Calculated properties

| crystal | symmetry | system | method | calculated energy band gap [eV] | lab value |
|---|---|---|---|---|---|
| hexagonal YLiGa | #194 | at 4 gigapascals | r2SCAN+SOC | 0.00 | - |
| monoclinic ordered Zn<sub>0.5</sub>Cd<sub>0.5</sub>S<sub>0.5</sub>Se<sub>0.5</sub> | #8 | -1% (001) biaxial strain | GLLB-SC | 2.11 | Zn0.5Cd0.5S0.5Se0.5 (wurtzite, P63mc): band gap = 2.43 eV (film, 300 K, optical transmission) |
| rhombohedral Bi<sub>2</sub>Se<sub>3</sub> | - | - | HSEsol | 0.74 | band gap = 0.27 eV (tetradymite, 298 K) |
| monoclinic ordered Cd<sub>0.25</sub>Hg<sub>0.5</sub>Zn<sub>0.25</sub>S | #8 | - | DD-r2SCANH | 1.49 | - |
| tetragonal In<sub>2</sub>GeF<sub>4</sub> | #139 | - | HSEsol+SOC | 1.66 | - |
| orthorhombic Ba<sub>2</sub>As<sub>2</sub>O<sub>7</sub> | #74 | - | HSE06 hybrid DFT | 2.05 | - |
| monoclinic LaY<sub>2</sub>CuO<sub>6</sub> | #6 | - | DFT (PBEsol) | 0.73 | - |
| rhombohedral Cd<sub>3</sub>S<sub>2</sub>Se | #160 | - | PBE0 | 2.40 | - |
| tetragonal ordered Mg<sub>0.2</sub>Zn<sub>0.8</sub>Te<sub>0.8</sub>Se<sub>0.2</sub> | #82 | - | DFT-LDA | 1.17 | - |
| Hf4NbWAl6 | C2/m | - | HSE06 hybrid DFT | 0.00 | - |
| rhombohedral Ba<sub>4</sub>N<sub>2</sub>HI | #166 | constrained to the Ba<sub>4</sub>N<sub>2</sub>HBr lattice | HSE06 hybrid DFT | 1.88 | - |
| tetragonal Ba<sub>2</sub>YTaO<sub>6</sub> | - | - | RS-DDH | 5.75 | Ba2YTaO6 (Fm-3m): band gap = 4.6 eV (powder, diffuse reflectance) |
| rhombohedral ordered Mg<sub>0.2</sub>Cd<sub>0.2</sub>Zn<sub>0.6</sub>S | #160 | -2% (0001) biaxial strain | HSE06 hybrid DFT | 2.86 | - |
| orthorhombic Ca<sub>2</sub>Rh<sub>3</sub> | #71 | - | HSE06 hybrid DFT | 0.00 | - |
| TiAs2O6Cl2 | P-3 | - | r2SCAN+D3(BJ) | 3.60 | - |
| monoclinic La<sub>6</sub>N<sub>4</sub>SO | #12 | - | HSE06 hybrid DFT | 0.00 | - |
| monoclinic ordered Lu<sub>2</sub>In<sub>0.5</sub>Ga<sub>0.5</sub>N<sub>3</sub> | #10 | - | HSE06 hybrid DFT | 2.08 | - |
| monoclinic ordered Ca<sub>2</sub>Ta<sub>0.5</sub>Nb<sub>0.5</sub>N<sub>3</sub> | #5 | - | optB88-vdW | 1.15 | - |
| cubic RbBaHgSb | #216 | - | vdW-DF3-opt2 | 0.80 | - |
| ramsdellite TiO2 | Pnma | - | HSE06 hybrid DFT | 4.14 | TiO2 (TiO2(B)): band gap = 3.0 eV (n-type) |
| Ru | Fm-3m | - | r2SCAN meta-GGA | 0.00 | Ru (phase not stated): band gap = 0 eV (a metal, no gap) |
| trigonal TaTi<sub>2</sub>SiC<sub>4</sub> | #156 | -0.8% strain applied along the [0001] axis | HSE06 hybrid DFT | 0.00 | - |
| γ-CuTi-type TiAg | - | +2.4% uniaxial deformation along [110], cell otherwise fixed | SCAN | 0.00 | - |
| cubic NaLi<sub>2</sub>As | #225 | - | HSE06 hybrid DFT | 1.76 | - |